r2SCAN meta-GGA gives tetragonal MgHfF6 (space group P4_2/m) a formation energy per atom of -3.98 eV atom⁻¹.
r2SCAN+rVV10 gives orthorhombic K2CoO2 (space group Ibam) a D_calc of 3.45 g/cm³ and a cohesive energy of 3.80 eV atom⁻¹.
r2SCAN meta-GGA gives antiperovskite Co3ZnN a maximum on-site magnetic moment of 1.18 μ_B, a Js of 0.81 T, a magnitude of the spin polarization at the Fermi level of 35 % and an E(lowest non-FM order) − E(FM) of 41.7 meV per magnetic atom.
PBEsol, fully quasi-harmonic predicts that orthorhombic KRh2GeP (space group Pnma) has a mean linear thermal expansion coefficient at room temperature (full QHA, PBEsol) of 20.7 10⁻⁶/K.
DFT (PBE) gives orthorhombic CaIr5B4 (space group Fmm2) a D_calc of 11.51 g/cm³, an E_hull (compound itself excluded from the hull) of 126 meV per atom, a cohesive energy of 6.67 eV atom⁻¹ and a density of states at the Fermi level of 0.55 per eV per atom.
r2SCAN meta-GGA predicts that cubic CsRbAgAu (space group F-43m) has a total magnetic moment per atom of 0.00 Bohr magnetons per atom.
r2SCAN+U predicts that tetragonal RbVF4 (space group P4/mmm) has a maximum on-site magnetic moment of 1.50 μ_B, a Js of 0.00 T and an E(lowest non-FM order) − E(FM) of -22 meV per magnetic atom.
r2SCAN+U gives monoclinic Sr3YbNiO6 (space group C2/c) (remark: the magnetic order is undecided) a total magnetic moment per atom of 0.00 Bohr magnetons per atom.
the RPA on formation and cohesion (on PBEsol's orbitals) gives cubic ScNi4Cd (space group F-43m) an energy of formation from the elements within the RPA of -0.36 eV atom⁻¹.
r2SCANh gives orthorhombic TlHgCl3 (space group Pnma) a calculated electronic band gap of 3.78 eV. In experiments on it, the band gap is 2.74 eV (single crystal, 292 K, optical absorption edge).
DFT (PBE) predicts that rhombohedral MnOBr (space group R-3) has a total magnetic moment per atom of 0.00 Bohr magnetons per atom.
r2SCAN+D4 gives C6H2O4Cl2 (space group P21/c) a total magnetic moment per atom of 0.00 Bohr magnetons per atom.
r2SCAN meta-GGA gives monoclinic NiCrSbO6 (space group C2/m) (remark: the magnetic order is undecided) a total magnetic moment per atom of 0.33 Bohr magnetons per atom.
HSEsol predicts that tetragonal Cs2AgCuCl6 (space group I4/mmm) has a calculated direct gap Eg^dir of 0.68 eV and a D_calc of 4.03 g/cm³.
HSE06 hybrid DFT gives triclinic Cs3NiO2(O2)2 (space group P-1) a HSE06 band gap of 2.12 eV.
r2SCAN meta-GGA gives rhombohedral Au2CdSn7 (space group R3m) a D_calc of 7.47 g/cm³, a cohesive energy of 3.12 eV atom⁻¹ and a density of states at the Fermi level of 0.259 per eV per atom.
r2SCAN meta-GGA predicts that filled skutterudite KFe4Sb12 has a D_calc of 7.23 g/cm³, an E_hull (compound itself excluded from the hull) of 38 meV per atom, a cohesive energy of 2.98 eV atom⁻¹ and a density of states at the Fermi level of 0.36 per eV per atom.
r2SCAN+U predicts that cubic CoGeF8 (space group P-43m) (remark: the magnetic order is undecided) has a total magnetic moment per atom of 0.50 Bohr magnetons per atom.
r2SCAN meta-GGA predicts that orthorhombic CaO6 (space group Ccce) has a V/N of 12.2 A^3/atom.
r2SCAN meta-GGA predicts that hexagonal LaIrZn (space group P-62m) has a D_calc of 10.53 g/cm³, an E_hull (compound itself excluded from the hull) of 23 meV per atom, a cohesive energy of 4.83 eV atom⁻¹ and a density of states at the Fermi level of 0.46 per eV per atom.
r2SCAN meta-GGA gives MgMnF4 (space group I41md) a maximum on-site magnetic moment of 4.19 μ_B, a Js of 0.00 T and an E(lowest non-FM order) − E(FM) of -15.9 meV per magnetic atom.
r2SCAN meta-GGA predicts that monoclinic Cu3FePdO8 (space group Cm) has a V/N of 10.8 A^3/atom.
r2SCAN+rVV10 gives Au3TaS4 (space group R3) a total magnetic moment per atom of 0.00 Bohr magnetons per atom.
r2SCAN+rVV10 predicts that tetragonal K5Te3 (space group I4/m) has a calculated electronic band gap of 0.40 eV.
HSE06+D3 gives AuTeI (space group P21/c) a formation energy per atom of -0.06 eV atom⁻¹.
DFT (PBE) gives cubic DyMg7 (space group Fm-3m) (spin polarisation off) a formation energy per atom of 0.03 eV atom⁻¹.
r2SCAN meta-GGA gives OsBe3 (space group Pmmn) a D_calc of 9.72 g/cm³, a cohesive energy of 5.21 eV atom⁻¹ and a density of states at the Fermi level of 0.042 per eV per atom.
r2SCAN meta-GGA predicts that tetragonal Ti2TaO6 (space group P4_2/mnm) has a maximum on-site magnetic moment of 0.34 μ_B, a Js of 0.12 T, a magnitude of the spin polarization at the Fermi level of 100 % and an E(lowest non-FM order) − E(FM) of 4 meV per magnetic atom.
DFT (PBE) gives cubic PdH (palladium hydride) (space group Fm-3m) a D_calc of 10.11 g/cm³, an E_hull (compound itself excluded from the hull) of 24 meV per atom, a cohesive energy of 3.05 eV atom⁻¹ and a density of states at the Fermi level of 0.25 per eV per atom. Experiment gives it a cohesive energy of 3.29 eV per atom.
r2SCAN meta-GGA gives MoCrB4 (space group R-3m) (no spin) a V/N of 8.6 A^3/atom.
r2SCAN+U predicts that monoclinic BaVCl3 (space group P2_1/m) has a maximum on-site magnetic moment of 2.66 μ_B, a Js of 0.00 T and an E(lowest non-FM order) − E(FM) of -185 meV per magnetic atom.
evGW0 predicts that cubic Na2O (disodium oxide) (space group Fm-3m) has a calculated electronic band gap of 4.92 eV.